With PBE+D3(BJ), we obtain for SbTaAs$_2$Cl$_2$ in P$\bar{6}$m2, #187 a lattice constant a of 3.274 Å, a lattice constant c of 13.45 Å, a density of 6.962 g/cm³ and a mean distance to the nearest neighbour of 2.759 Å.
With DFT (PBEsol), we obtain for wurtzite GaP (under uniaxial strain of +1% in the [1$\bar{1}$00] direction) a lattice constant a of 3.857 Å, a lattice constant c of 6.307 Å, a density of 4.144 g/cm³, a mean distance to the nearest neighbour of 2.354 Å, a shortest distance from Ga to its first shell of neighbours of 2.354 Å and a longest distance from Ga to its first shell of neighbours of 2.362 Å. In the lab, GaP (P63mc) shows a = 3.842, c = 6.335 Å (nanostructure, synchrotron X-ray diffraction). In the lab, unstrained GaP (cubic, F-43m) shows a density of 4.138 g/cm³ (300 K).
Calculations on IrPdSi$_2$ in Pmn2$_1$, #31 (biaxial ε$_∥$ = +3%, (001) plane) with r2SCAN meta-GGA yield a lattice constant a of 3.615 Å, a lattice constant b of 5.611 Å, a lattice constant c of 5.919 Å, a density of 9.815 g/cm³, a mean distance to the nearest neighbour of 2.406 Å and a shortest distance from Ir to its first shell of neighbours of 2.418 Å.
Calculations on edgarbaileyite (Hg$_6$Si$_2$O$_7$) (under uniaxial strain of +1% in the [010] direction) with DFT (PBEsol) yield a lattice constant a of 11.78 Å, a lattice constant b of 7.694 Å, a lattice constant c of 5.998 Å, a density of 8.991 g/cm³, a mean distance to the nearest neighbour of 1.838 Å and a shortest distance from Si to its first shell of neighbours of 1.624 Å. In experiments on Hg6Si2O7 (C2/m), a = 11.725, b = 7.698, c = 5.967 Å (Guinier X-ray powder diffraction, on the paper's own axes). In experiments on unstrained Hg6Si2O7 (edgarbaileyite, C2/m), the density is 9.4 g/cm³ (directly measured).
With rev-vdW-DF2, we obtain for Pb$_4$SnSe$_4$Te in R3m, #160 (biaxial ε$_∥$ = -1.5%, (0001) plane) a lattice constant a of 4.325 Å, a lattice constant c of 54.62 Å, a density of 7.832 g/cm³, a mean distance to the nearest neighbour of 3.065 Å, a shortest distance from Pb to its first shell of neighbours of 3.066 Å and a longest distance from Pb to its first shell of neighbours of 3.218 Å.
With DFT (PBE), we obtain for Cr$_3$FeO$_6$ in R3, #146 (biaxial ε$_∥$ = -2%, (0001) plane) a lattice constant a of 4.865 Å, a lattice constant c of 14.15 Å, a density of 5.285 g/cm³, a mean distance to the nearest neighbour of 1.938 Å, a shortest distance from Fe to its first shell of neighbours of 1.951 Å and a longest distance from Fe to its first shell of neighbours of 2.143 Å.
With DFT (PBEsol), we obtain for CuPt-ordered In$_{0.5}$Ga$_{0.5}$P in R3m, #160 (under uniaxial strain of +0.5% in the [0001] direction) a lattice constant a of 3.994 Å, a lattice constant c of 19.77 Å, a density of 4.495 g/cm³, a mean distance to the nearest neighbour of 2.406 Å, a shortest distance from Ga to its first shell of neighbours of 2.353 Å and a longest distance from Ga to its first shell of neighbours of 2.420 Å.
With DFT (PBE), we obtain for SnSiO4 in Cmmm a lattice constant a of 6.328 Å, a lattice constant b of 6.506 Å, a lattice constant c of 2.979 Å, a density of 5.708 g/cm³, a mean distance to the nearest neighbour of 1.854 Å and a shortest distance from Si to its first shell of neighbours of 1.775 Å.
Calculations on Ni$_5$Au$_3$ in I4/mmm, #139 (biaxial ε$_∥$ = -2%, (110) plane) with DFT (PBE) yield a lattice constant a of 5.485 Å, a lattice constant c of 7.127 Å, a density of 13.71 g/cm³, a mean distance to the nearest neighbour of 2.601 Å, a shortest distance from Ni to its first shell of neighbours of 2.601 Å and a longest distance from Ni to its first shell of neighbours of 2.743 Å.
Calculations on Sb4N3F3 in C2/m with DFT (PBEsol) yield a lattice constant a of 12.66 Å, a lattice constant b of 3.494 Å, a lattice constant c of 9.352 Å, a density of 6.346 g/cm³, a mean distance to the nearest neighbour of 2.186 Å and a β of the conventional cell of 132.1 °.
With rev-vdW-DF2, we obtain for NiGa2S4 in C2/m (+0.5% uniaxial strain along [010]) a lattice constant a of 6.263 Å, a lattice constant b of 3.631 Å, a lattice constant c of 12.00 Å, a density of 3.971 g/cm³, a mean distance to the nearest neighbour of 2.285 Å and a shortest distance from S to its first shell of neighbours of 2.235 Å.
With DFT (PBEsol), we obtain for Ruddlesden-Popper Sr$_2$ZrO$_4$ (under an applied pressure of 4 GPa) a lattice constant a of 4.065 Å, a lattice constant c of 12.53 Å, a density of 5.302 g/cm³, a mean distance to the nearest neighbour of 2.136 Å, a shortest distance from O to its first shell of neighbours of 2.033 Å and a longest distance from O to its first shell of neighbours of 2.339 Å.
Calculations on VNbCP in P$\bar{6}$m2, #187 with DFT (PBEsol) yield a lattice constant a of 3.162 Å, a lattice constant c of 11.15 Å, a density of 6.427 g/cm³, a mean distance to the nearest neighbour of 2.208 Å, a shortest distance from C to its first shell of neighbours of 2.078 Å and a longest distance from C to its first shell of neighbours of 2.194 Å.
With DFT (PBEsol), we obtain for PbHfO$_3$ in I4/m, #87 (biaxial ε$_∥$ = +1%, (001) plane) a lattice constant a of 13.11 Å, a lattice constant c of 3.922 Å, a density of 8.542 g/cm³, a mean distance to the nearest neighbour of 2.014 Å, a shortest distance from O to its first shell of neighbours of 1.918 Å and a longest distance from O to its first shell of neighbours of 2.049 Å.
Calculations on Al4TeSeS2 in P3m1 (+1% biaxial strain in the (0001) plane) with PBE+D3(BJ) yield a lattice constant a of 3.762 Å, a lattice constant c of 16.05 Å, a density of 3.197 g/cm³, a mean distance to the nearest neighbour of 2.448 Å, a shortest distance from Al to its first shell of neighbours of 2.373 Å and a longest distance from Al to its first shell of neighbours of 2.602 Å.
Calculations on BaCoF4 in Cmc21 (+1% biaxial strain in the (001) plane) with r2SCAN meta-GGA yield a lattice constant a of 4.228 Å, a lattice constant b of 14.58 Å, a lattice constant c of 5.818 Å, a density of 5.042 g/cm³, a mean distance to the nearest neighbour of 2.119 Å and a shortest distance from Ba to its first shell of neighbours of 2.628 Å. In experiments on BaCoF4 (Cmc21), a = 4.21, b = 14.628, c = 5.852 Å (diffraction, on the paper's own axes). In experiments on unstrained BaCoF4 (Cmc21), the density is 4.98 g/cm³ (single crystal).
With PBE+U, we obtain for Ni2Ag2F7 in C2/m a lattice constant a of 12.97 Å, a lattice constant b of 7.296 Å, a lattice constant c of 7.403 Å and a β of the conventional cell of 124.8 °.
Calculations on In$_2$PCl in Pmn2$_1$, #31 with DFT (PBE) yield a lattice constant a of 4.136 Å, a lattice constant b of 9.182 Å, a lattice constant c of 5.498 Å, a density of 4.710 g/cm³ and a mean distance to the nearest neighbour of 2.611 Å.
With rev-vdW-DF2, we obtain for GeSe$_2$ in Fdd2, #43 a lattice constant a of 12.50 Å, a lattice constant b of 23.80 Å, a lattice constant c of 7.085 Å, a density of 4.361 g/cm³, a mean distance to the nearest neighbour of 2.393 Å and a shortest distance from Ge to another atom of 2.386 Å. Experiment gives GeSe2 (orthorhombic) a density of 4.345 g/cm³.
With DFT (PBE), we obtain for Cs$_4$BaBr$_6$ in R$\bar{3}$c, #167 a lattice constant a of 14.30 Å, a lattice constant c of 17.75 Å, a density of 3.639 g/cm³, a mean distance to the nearest neighbour of 3.396 Å, a shortest distance from Cs to its first shell of neighbours of 3.654 Å and a longest distance from Cs to its first shell of neighbours of 4.047 Å.
With DFT (PBE), we obtain for HfZrO4 in Pc (-1.5% biaxial strain in the (100) plane) a lattice constant a of 5.224 Å, a lattice constant b of 5.138 Å, a lattice constant c of 5.272 Å, a density of 7.946 g/cm³, a mean distance to the nearest neighbour of 2.078 Å and a shortest distance from O to its first shell of neighbours of 2.043 Å.
Calculations on TiCoAl$_2$ in Fm$\bar{3}$m, #225 (under an applied pressure of 4.5 GPa) with DFT (PBEsol) yield a lattice constant a of 5.946 Å, a density of 5.080 g/cm³, a mean distance to the nearest neighbour of 2.575 Å and a mean distance from the Co site to its 8 nearest neighbours of 2.575 Å.
Calculations on hafnon (HfSiO$_4$) with DFT (PBE) yield a lattice constant a of 6.621 Å, a lattice constant c of 6.006 Å, a density of 6.826 g/cm³ and a mean distance to the nearest neighbour of 1.720 Å. Experiment gives HfSiO4 (I41/amd) a = 6.57, c = 5.96 Å (hafnon) and a density of 7 g/cm³ (tetragonal, 298 K).
With DFT (PBE), we obtain for WRh$_3$ in P6$_3$/mmc, #194 a lattice constant a of 5.505 Å, a lattice constant c of 4.375 Å, a density of 14.25 g/cm³, a mean distance to the nearest neighbour of 2.703 Å, a shortest distance from W to its first shell of neighbours of 2.703 Å and a longest distance from W to its first shell of neighbours of 2.752 Å. Experiment gives WRh3 (P63/mmc) a = 5.453, c = 4.35 Å (ε', D019 Ni3Sn-type).